vdW-DF2 run on zircon-type gadolinium vanadate, Zr atom occupying a Gd lattice site, substituted fraction x = 1/6 (remark: doubtful) finished: net spin moment of the cell = 34.81 μB, largest spin moment on one atom = 6.752 μB
PBEsol run on rhombohedral potassium sodium copper phosphide (KNa2Cu3P2) in No. 166, neutral H interstitial, vs. pure elements, 32 atoms/cell finished: defect formation energy = 0.6 eV
r²SCAN+rVV10+SOC run on orthorhombic Y4CN in No. 74 finished: density of states within about 0.4 eV of the Fermi level = 0.722 states/eV per atom
r²SCAN+rVV10+SOC run on monoclinic Cs2TaF2Br4 in No. 12, (110) surface plane, slab thickness = 6.1 Å finished: surface energy = 0.1 J/m2
PBEsol run on tetragonal palladium indium antimonide (Pd6InSb) in No. 139 finished: energy of formation = -0.3 eV/atom
r²SCAN+D4 run on rhombohedral lanthanum aluminum selenide (La2Al2Se) in No. 166, (11-20) surface plane, slab thickness = 8.7 Å (remark: doubtful: it includes the strain energy of another functional's geometry) finished: surface energy = 1.2 J/m2
r²SCAN run on tetragonal intermetallic WRh8 in No. 139 finished: volume = 14 Å³/atom
HSE06 run on Ba2MgSeO6 in Fm-3m finished: volume = 13 Å³/atom
PBEsol+DMFT run on orthorhombic Cu2MnGeS4 in No. 42 finished: calculated band gap = 0.8 eV; vs measured: Cu2MnGeS4 (orthorhombic wurtz-stannite, Pmn21): band gap 2.21 eV (powder, diffuse reflectance UV-vis-NIR)
MS-B86bl run on BaRh2In9 in P6/mmm, Pd substituting for Rh, 1 in 4 (remark: doubtful: it includes the strain energy of another functional's geometry) finished: substitution energy = 0.3 eV
r²SCAN run on trigonal intermetallic TaMo5 in No. 164, (10-10) surface plane, slab thickness = 7.7 Å finished: surface energy = 3.3 J/m2
PBEsol run on trigonal strontium calcium copper arsenide (SrCaCu2As2) in No. 164 finished: density of states within about 0.4 eV of the Fermi level = 0.193 states/eV per atom